hexagonal gallium(II) sulfide, temperature: 300 by HSE06+D3 -> κL along c at 300 K (HSE06, phonon BTE) 4.39 W/(m K); vs lab value: thermal conductivity = 10 W/(m K) (single crystal, in the basal plane, 295 K, steady-state heat flow)
CaCdSSe (space group P3m1), temperature: 300 by HSE -> κL along c at 300 K (HSE06, phonon BTE) 2.06 W/(m K)
MoO6Sc2 (space group P321), temperature: 300 by HSE -> κL along c at 300 K (HSE06, phonon BTE) 2.86 W/(m K)
Al4CdSSb4 (space group R3m), temperature: 300 by HSE -> κL along c at 300 K (HSE06, phonon BTE) 7.97 W/(m K)
SrGaSbO5 (space group P-1), temperature: 300 by HSE -> κL along c at 300 K (HSE06, phonon BTE) 5.72 W/(m K)
zinc cyanamide (space group I-42d), temperature: 300 by HSE -> κL along c at 300 K (HSE06, phonon BTE) 8.00 W/(m K)
stannite copper zinc germanium selenide, temperature: 300 by HSE -> κL along c at 300 K (HSE06, phonon BTE) 5.35 W/(m K); vs lab value: Cu2ZnGeSe4 (phase not stated): thermal conductivity = 3.21 W/(m K) (300 K)
Mg2Ge3O8 (space group C2/m), temperature: 300 by HSE -> κL along c at 300 K (HSE06, phonon BTE) 23.98 W/(m K)
Ca2O8Ti3 (space group C2/m), temperature: 300 by HSE -> κL along c at 300 K (HSE06, phonon BTE) 3.64 W/(m K)
Sr2GaTaO6 (space group I4/m), temperature: 300 by HSE -> κL along c at 300 K (HSE06, phonon BTE) 4.66 W/(m K)
Ge3O8Zn2 (space group C2/m), temperature: 300 by HSE -> κL along c at 300 K (HSE06, phonon BTE) 16.89 W/(m K)
LaGaTe2 (space group R-3m), temperature: 300, grain: 20 by HSE -> κL along c at 300 K (HSE06, phonon BTE) 0.65 W/(m K)
BiO4Sc (space group P2/c), temperature: 300 by HSE -> κL along c at 300 K (HSE06, phonon BTE) 12.88 W/(m K)
AlIn2P3 (space group Imm2), temperature: 300, grain: 20 by HSE -> κL along c at 300 K (HSE06, phonon BTE) 31.27 W/(m K)
As2SrZn2 (space group P-3m1), temperature: 300, grain: 1 by HSE -> κL along c at 300 K (HSE06, phonon BTE) 3.32 W/(m K)
BO6Sc3 (space group Pnma), temperature: 300 by HSE -> κL along c at 300 K (HSE06, phonon BTE) 8.92 W/(m K)
lanthanum stannate (space group Fd-3m), temperature: 300 by HSE -> κL along c at 300 K (HSE06, phonon BTE) 6.53 W/(m K)
B6GaO18ScSr6 (space group R-3), temperature: 300 by HSE -> κL along c at 300 K (HSE06, phonon BTE) 2.54 W/(m K)
CdMgS4Zn2 (space group I-42m), temperature: 300 by HSE -> κL along c at 300 K (HSE06, phonon BTE) 11.52 W/(m K)
Al2Ga2O9Sb2 (space group Pbam), temperature: 300 by HSE -> κL along c at 300 K (HSE06, phonon BTE) 11.47 W/(m K)
SrTe3O8 (space group C2/c), temperature: 300 by HSE -> κL along c at 300 K (HSE06, phonon BTE) 5.97 W/(m K)
GaS3Si (space group P-31m), temperature: 300 by HSE06+D3 -> κL along c at 300 K (HSE06, phonon BTE) 2.47 W/(m K)
Cu2GaBSe4 (space group I-4), temperature: 300 by HSE -> κL along c at 300 K (HSE06, phonon BTE) 5.13 W/(m K)
ZnIn2SnO6 (space group Ibca), temperature: 300 by HSE -> κL along c at 300 K (HSE06, phonon BTE) 5.34 W/(m K)